First-principles data

RuRh₂Pt [P4/mmm] by HSE06 (remark: doubtful: it includes the strain energy of another functional's geometry) → ΔEf -0.05 eV per atom
CsBeBrCl2 [Cc] by MS2 (remark: doubtful: it includes the strain energy of another functional's geometry) → CsBeCl₃–CsBeBr₃ mixing energy (Cmc21 endmembers as reference) 1.014 meV atom⁻¹
KIBr₂ [P6₃/mmc] by HISS (remark: without LO-TO splitting) → maximum zone-center phonon frequency (no LO-TO splitting) 211 cm-1
Ba₂In₂O₅ [I4̄2m] by PBEsol → average electron effective mass 0.33 m0
MgCo₂B₂ [I4/mmm] by r²SCAN+rVV10 → DOS within ~0.2 eV of EF 0.235 states/eV per atom
C54 TiGe₂ [Fddd] by MS-PBEl → DOS within ~0.2 eV of EF 0.349 states/eV per atom
Y₂O₂Te [I4/mmm], under an applied pressure of 2.5 GPa by DD-RSH-CAM → calculated direct band gap 3.346 eV
InAl₄NAs₄ [Imm2] by MACE-MPA-0 (machine-learned potential) → ΘD (elastic) 320.4 K
LiIO₃ [Pmn2₁] by PBEsol → crystallographic density Dx 4.149 g/cc, average nearest-neighbor distance ⟨dNN⟩ 1.836 Å, lattice parameter a 5.715 Å, b-axis length 4.933 Å, lattice parameter c 5.164 Å, average of the 12 shortest interatomic distances from the Li site 2.935 Å [experiment: LiIO3 (P63): density = 4.502 g/cm³ (305 K)]
SnSiO₄ [Pmmm] by rigid-ion Morse (force field) → minimum optical phonon frequency ω_min at the Γ point (imaginary modes negative) -255.7 cm-1
Gd₃Rb₂TlS₆ [C2/m] by PBEsol → average distance between Tl and its 6 nearest neighbours 3.240 Å, average distance between Rb and its 6 nearest neighbours 3.262 Å
CoAlO₃ [R3̄] by r2SCAN → ΔEf -2.28 eV per atom
ZrSe₅ [Cmcm] by SCAN+rVV10 → volume 26.3 Å³ per atom
CaO2 [Pna21], -2% biaxial strain in the (001) plane by HSE06 → calculated direct band gap 5.867 eV
orthorhombic GeSe by r²SCAN+rVV10 → volume 23.8 Å³ per atom [experiment: volume = 22.57 Å³/atom (diffraction)]
In₂Al₃P₅ [R3m] by PET-OMat-S (machine-learned potential) → elastic tensor component C44 34.43 GPa, Voigt-Reuss-Hill Poisson ratio ν_VRH 0.272, empirically estimated Vickers hardness 5.848 GPa, longitudinal sound velocity vl (polycrystalline) 6.056 km/s, polycrystalline shear wave velocity 3.392 km/s, ΘD (elastic) 395.4 K